At the r²SCAN level, InTlCs2F6 (No. 225) shows a ρ of 5.49 g cm⁻³, a formation energy with respect to competing phases of -8 meV per atom and a cohesive energy per atom of 3.88 eV/atom. According to evGW0 from r2SCAN, Mg2SrN2 (No. 164) has a lowest direct quasiparticle bandgap at the evGW₀ level of 3.51 eV. According to r2SCAN+rVV10, AgS2 (No. 2) has a mean atomic volume of 20.6 Å^3/atom. According to G0W0@r2SCAN, Bi3Lu5S12 (No. 6) has a quasi-particle gap from single-shot GW of 2.85 eV. At the r²SCAN level, W17Ta5GeSb (No. 107) shows a net magnetic moment μ of 0.00 μB per atom. At the r2SCAN+rVV10 level, SiC (No. 164) shows a formation energy from the elements of -0.26 eV/atom. Measurements on SiC (phase not stated) find a formation enthalpy of -65.3 kJ/mol (298 K, marked uncertain). At the r2SCAN+rVV10 level, the (101) surface of Al4GaN5 (No. 4) shows a surface formation energy of 2.59 J/m^2. At the r²SCAN level, Ag2NaSbO4 (No. 91) shows a mean atomic volume of 13.6 Å^3/atom. At the r²SCAN level, the (210) surface of TiTa3Si2 (P21/m) shows a vacuum work function of 4.45 eV. At the r²SCAN level, the (001) surface of VCa3As3 (No. 62) (remark: on (001), with the saddle 0.12 eV below the gas) shows a r2SCAN activation energy for NH3 dissociation from the gas phase of 0.00 eV. According to r²SCAN, NbBiBa2O6 (No. 36) has a ρ of 5.67 g cm⁻³ and a cohesive energy per atom of 5.64 eV/atom. According to HSE, LTT NiLa2O4 has a mean atomic volume of 13.6 Å^3/atom. In the lab, it shows a volume of 13.51 Å³/atom (diffraction). According to r2SCAN+U, ZnFe2As2O8H2 (No. 12) has a bulk modulus K of 48 GPa. At the r²SCAN level, the (105) surface of Ni2MgAs2 (No. 139) (spin-restricted) shows a surface formation energy of 0.39 J/m^2. At the r²SCAN level, Rh6Y2Si (No. 225) shows a mean atomic volume of 16.4 Å^3/atom. At the r²SCAN level, the (110) surface of Al2Ga2TcRe3Si4 (No. 99) shows a surface formation energy of 2.81 J/m^2. At the r²SCAN level, Pb2O3 (No. 14) shows a formation energy from the elements of -1.10 eV/atom. Experimentally, Pb2O3 (P21/c) has a formation enthalpy of -491.7 kJ/mol, or -1.019 eV/atom (298 K). At the r²SCAN level, monoclinic Cu2GeS3 (Cc) shows a mean atomic volume of 18.3 Å^3/atom. At the r²SCAN level, Cu4Dy4K2S9 (No. 12) shows a shear modulus G of 36 GPa and an elastic modulus (E) of 91 GPa. According to r2SCAN+rVV10, the (111) surface of EuBr2 (No. 205) has a VBM depth below vacuum of 3.78 eV. According to r2SCAN+rVV10, CoSbAs (No. 14) has a shear modulus G of 93 GPa and an elastic modulus (E) of 225 GPa. At the r2SCAN+rVV10 level, AgY2CsSe4 (No. 63) shows a mean atomic volume of 28.2 Å^3/atom. According to learned potential, on a structure that it relaxed and DFT didn't, the (001) surface of AlPt3Fe2 (No. 11) (slab: large) has a ΔE_O* (MLFF energy and relaxation, not DFT-relaxed) of -0.33 eV. According to r²SCAN, TaScSr2O6 (No. 14) has a shear modulus G of 91 GPa and an elastic modulus (E) of 231 GPa.